Calculated properties

[MACE-MPA-0 (machine-learned potential)] LaHfNO2 [Pmma]: formation enthalpy = -2.8 eV per atom
[SevenNet-0 (machine-learned potential)] HfIrPd [Cmcm] (remark: doubtful: it relaxed to a cell whose proportions differ from the given one's by over 8%; without LO-TO splitting): ω_max(Γ) = 173 cm-1
[HSE06+D3(BJ)] C10Br8N2 [P2_1/c], under 1 GPa: conduction-band effective mass = 2.03 mₑ
[PET-OMat-S (machine-learned potential)] ScAgCuAl [F-43m]: arithmetic mean of the Voigt and Reuss shear moduli = 31.81 GPa, E_Hill = 86.24 GPa, elastic stiffness c11 = 119.5 GPa, elastic stiffness c12 = 89.66 GPa, elastic stiffness c44 = 52.55 GPa, Poisson's ratio (Hill) = 0.356
[r²SCAN+rVV10] Ga3Al3P4As2 [P3m1]: conduction-band effective mass = 0.35 mₑ
[hybrid DFT (HSE06)] CuAg3Hg2Si2S8 [P1]: theoretical Eg^dir = 1.681 eV
[DFT-PBEsol] Sr2CdGeN [P2_1/m]: crystal density = 5.130 g/cc, mean nearest-neighbour (NN) spacing = 2.414 Å, length of lattice vector a = 7.527 Å, cell length b = 3.787 Å, c-axis length = 8.948 Å, lattice angle β of the conventional cell = 108.2 degrees
[DFT (r2SCAN)] InGa2Al3As6 [P3m1], with the lattice vectors of InGa2Al3P6: mean nearest-neighbour (NN) spacing = 2.383 Å, ⟨dNN⟩ (As site, 4-fold coordination) = 2.400 Å
[DFT (r2SCAN)] MnB2 (manganese diboride) [Pmmn]: cell volume per atom = 8 Å3/atom [observed: MnB2 (P6/mmm): volume = 7.93 Å³/atom (diffraction)]
[hybrid DFT (HSE06)] ordered Hf0.75Ti0.25O2 [R-3m], under 12 GPa: theoretical Eg^dir = 3.810 eV
[EAM (force field)] NiAg [Pmma]: arithmetic mean of the Voigt and Reuss shear moduli = 30.36 GPa, E_Hill = 84.24 GPa, Poisson's ratio (Hill) = 0.387, longitudinal sound speed in the polycrystalline material = 4.166 km/s, shear sound speed (polycrystalline) = 1.787 km/s, Debye temperature (elastic) = 246.3 K
[DFT-PBEsol] B2 HfRu [Pm-3m]: electronic DOS in a window of about ±0.2 eV centered on the Fermi energy = 0.230 states/eV per atom, avg. Fermi velocity vF = 7.219 10⁵ m/s